PET-MAD-S 1.6 (machine-learned potential) run on LaTe (No. 186) finished: volume = 46 Å³/atom [experimental value: LaTe (Fm-3m): volume 32.91 Å³/atom (diffraction)]
GGA-PBEsol run on PdPt3SiGe3 (No. 6), +0.8% biaxial strain in the (010) plane finished: volume = 16 Å³/atom
MACE-MPA-0 (machine-learned potential) run on Ti3CuAl2 (No. 10), +1% biaxial strain in the (001) plane finished: volume = 16 Å³/atom
GGA-PBEsol run on MoGeSi (No. 107) finished: volume = 14 Å³/atom
MACE-MPA-0+D3(BJ) (machine-learned potential) run on Sr2ZrGeO6 (Pmm2) finished: volume = 13 Å³/atom
LDA run on GaAlP2 (No. 115) finished: volume = 20 Å³/atom
PET-OMat-S (machine-learned potential) run on Ta6VSiC4 (No. 187) finished: volume = 13 Å³/atom
GGA-PBEsol run on Mn2SSe (No. 166) (remark: not the ground state) finished: volume = 16 Å³/atom
rev-vdW-DF2 run on Bi3SbTe6 (No. 160), -1.5% biaxial strain in the (0001) plane finished: volume = 34 Å³/atom
RPBE run on CoPtSn4 (P4/mmm) finished: volume = 22 Å³/atom
GGA-PBEsol run on Au5Pd3Sn8 (No. 164) finished: volume = 21 Å³/atom
PET-MAD-S 1.6+D3(BJ) (machine-learned potential) run on CuPt-ordered In2PAs, +1% uniaxial strain along [0001] finished: volume = 27 Å³/atom